Computed values

Within DFT-HSE06, the (110) surface of Ca2Sn2AsP (P4mm) (5.9 Å film) is found to have an E_vac − EF of 4.05 eV.

The (0001) surface plane of NbNi3 (P6_3/mmc, no. 194) (4.3 Å film) was studied in HSE03, where its E_vac − EF equals 4.85 eV.

Within DFT-PBEsol, the (001) surface plane of Mo3Pd2N (P4_132, no. 213) (8.5 Å film) is found to have an E_vac − EF of 4.47 eV.

The (100) surface plane of ScAlGe (C2/m, no. 12) (16.4 Å film) was studied in DFT-PBEsol, where its E_vac − EF equals 3.52 eV.

Within BEEF-vdW, the (10-10) surface of Sc6ZnTe2 (P-62m) (20.0 Å film) is found to have an E_vac − EF of 3.63 eV.

The (100) surface plane of bismuth cuprate (I4/mmm, no. 139) (7.8 Å film) was studied in DFT-r2SCAN, where its E_vac − EF equals 5.07 eV. As measured, Bi2CuO4 (P4/ncc) has a work function of 5.79 eV (film, UPS secondary-electron cutoff).

Within DFT-PBEsol, the (110) surface of CoNi5Cu4 (P4/mmm) (3.5 Å film) is found to have an E_vac − EF of 5.00 eV.

The (10-10) surface plane of Sc3RuPt2 (P-3m1, no. 164) (11.8 Å film) was studied in DFT-PBEsol, where its E_vac − EF equals 3.62 eV.

Within r²SCAN+SOC, the (100) surface plane of Pt3Pd7 (C2/m, no. 12) (6.9 Å film) is found to have an E_vac − EF of 4.82 eV.

Within revTPSS, the (100) surface plane of ScAgTe2O8 (Cmmm, no. 65) (10.1 Å film) is found to have an E_vac − EF of 6.74 eV.

Within DFT-HSE06, the (110) surface plane of Pd4NiIn5 (P4/mmm, no. 123) (9.1 Å film) is found to have an E_vac − EF of 4.48 eV.

The (010) surface plane of Ca2AgCu2 (C2/c, no. 15) (11.1 Å film) was studied in HSEsol, where its E_vac − EF equals 3.14 eV.

A (110) film of TiRuRhZn (about 8 Å thick, with Ir for the outermost Rh) was studied in DFT-PBEsol, where its E_vac − EF equals 4.77 eV.

The (110) surface plane of NbPd2 (I4/mmm, no. 139) (7.1 Å film) was studied in optB88-vdW, where its E_vac − EF equals 4.86 eV.

Within DFT-r2SCAN, the (001) surface plane of ytterbium dodecaboride (Fm-3m, no. 225) (7.5 Å film) is found to have an E_vac − EF of 5.14 eV. In the lab, YbB12 (phase not stated) shows a work function of 4.2 eV (compact sample, effective value at 1900 K, thermionic emission).

The (110) surface plane of Fe4Pt (I4/m, no. 87) (9.2 Å film) was studied in HISS, where its E_vac − EF equals 3.60 eV.

A (10-10) slab of Hf2Ni4ZnGa (about 10 Å thick, with Pt for the outermost Ni) was studied in DFT-r2SCAN, where its E_vac − EF equals 4.18 eV.

The (110) surface plane of Y8Zn2In (C2/m, no. 12) (14.4 Å film) was studied in BEEF-vdW, where its E_vac − EF equals 2.99 eV.

Within DFT-HSE06, the (010) surface plane of Ni3Cu7 (C2/m, no. 12) (7.1 Å film) is found to have an E_vac − EF of 4.57 eV.

Within optB88-vdW, the (110) surface of D03 Ta3W (Fm-3m) (9.2 Å film) is found to have an E_vac − EF of 4.98 eV.

Within DFT-r2SCAN, the (001) surface of Y5GeTe4 (I4/m) (9.0 Å film) is found to have an E_vac − EF of 2.91 eV.

The (10-10) surface of TiRuP (P-62m) (10.7 Å film) was studied in DFT-r2SCAN, where its E_vac − EF equals 3.88 eV.

The (100) surface plane of CoPTe (Pmn2_1, no. 31) (9.0 Å film) was studied in BEEF-vdW, where its E_vac − EF equals 5.00 eV.

The (001) surface plane of CaRu4Sn6 (I-42m, no. 121) (4.9 Å film) was studied in DFT-PBEsol, where its E_vac − EF equals 4.46 eV.

The (010) surface plane of NbW4Mo2 (Fmm2, no. 42) (8.9 Å film) was studied in DFT-PBEsol, where its E_vac − EF equals 4.78 eV.

Within vdW-DF-cx, the (110) surface of Co2ZnSi (Fm-3m) (3.9 Å film) is found to have an E_vac − EF of 4.68 eV.

Within HISS+SOC, the (010) surface plane of TaNb2Mo3 (Cmmm, no. 65) (4.6 Å film) is found to have an E_vac − EF of 4.73 eV.

The (001) surface of SrAgBi (P4/nmm) (15.0 Å film) was studied in DFT-r2SCAN, where its E_vac − EF equals 2.41 eV.

Within DFT-r2SCAN, the (10-10) surface of Ca6AuSb2 (P-62m) (21.3 Å film) is found to have an E_vac − EF of 2.70 eV.

Within HISS, the (100) surface plane of V5Ru2 (C2/m, no. 12) (13.9 Å film) is found to have an E_vac − EF of 3.87 eV.

Within DFT-r2SCAN, the (001) surface plane of IrRh8 (I4/mmm, no. 139) (5.7 Å film) is found to have an E_vac − EF of 4.96 eV.

The (111) surface plane of L12 TaRh3 (8.9 Å film) was studied in DFT-HSE06, where its E_vac − EF equals 4.84 eV.